- lanthanum iron silicide LaFe2Si2 [I4/mmm, no. 139], (100) surface plane, t_film = 8.1 Å: DFT-PBE (remark: doubtful) calculated energy gap 0.0 eV
- SnSSe [P3m1, no. 156], freestanding sheet, thickness of 3 layers: PBE+D3(BJ) calculated energy gap 0.7 eV [measured: SnSSe (alloy, P-3m1): band gap = 1.59 eV (nanostructure, diffuse reflectance)]
- antimony tritelluride (Sb2Te3) [R-3m, no. 166], freestanding sheet, thickness of 3 layers: DFT-HSE06 calculated energy gap 0.4 eV [measured: bulk Sb2Te3 (layered quintuple-layer structure, R-3m): band gap = 0.2 eV (scanning tunneling spectroscopy)]
- KNaLi6Pb2O8 [P1, no. 1]: AM05 calculated energy gap 1.6 eV
- In4Se2TeS, freestanding sheet: DFT-HSE06 calculated energy gap 2.2 eV
- Heusler LiAg2Sn [Fm-3m], (110) surface, 6.9 Å film: PBE+D2 calculated energy gap 0.0 eV
- Cu3TaTe4 [P-43m]: LDA (VWN) calculated energy gap 1.0 eV
- ordered HgSe0.4Te0.6 [C2, no. 5], (100) surface plane, t_film = 15.4 Å: DFT-PBE calculated energy gap 0.4 eV
- diamond-cubic Ge [Fd-3m], (111) surface, 9.8 Å film, hydrogen-capped: PBE+D3(BJ) calculated energy gap 0.5 eV
- tin platinum selenide SnPtSe4 [P2/m, no. 10], freestanding sheet, thickness of 2 layers: r²SCAN+rVV10 calculated energy gap 1.0 eV
- Sr2Pd4BiAsP2 [Amm2, no. 38]: SCAN calculated energy gap 0.0 eV
- indium gallium phosphide In2GaP3 [Imm2, no. 44], (100) surface plane, t_film = 8.1 Å: HSE06@PBE calculated energy gap 2.0 eV